DFT results

crystal & space group & system & theory & average volume per atom [Å3/atom] & experiment \\
\hline
B2 CsI & - & - & DFT-PBE & 50.8 & volume = 47.62 Å³/atom (diffraction) \\
monoclinic HfGeO$_4$ & P2/c & - & MACE-MPA-0 (machine-learned potential) & 10.5 & HfGeO4 (I41/a): volume = 10.34 Å³/atom (diffraction) \\
orthorhombic TaNbN$_2$ & Imm2 & (001) plane strained biaxially by +3% & PET-MAD-S 1.6 (machine-learned potential) & 11.4 & - \\
tetragonal TaGeSi & I4mm & +1% [110] uniaxial strain & DFT-PBE & 15.8 & - \\
tetragonal Ba$_2$YNbO$_6$ & P4/mmm & P4/mmm ordered phase, 33% dissimilar pairs & DFT-PBE & 15.6 & Ba2YNbO6 (Fm-3m): volume = 14.99 Å³/atom (diffraction) \\
monoclinic PtPd$_3$Ge$_2$Si$_2$ & Pm & - & DFT-PBEsol & 15.3 & - \\
trigonal Cd$_3$S$_2$Se & P3m1 & (0001) plane strained biaxially by +0.75% & DFT-PBE & 27.3 & - \\
monoclinic Si$_3$Ge$_5$ & Pm & - & PET-OMAD-S (machine-learned potential) & 21.6 & - \\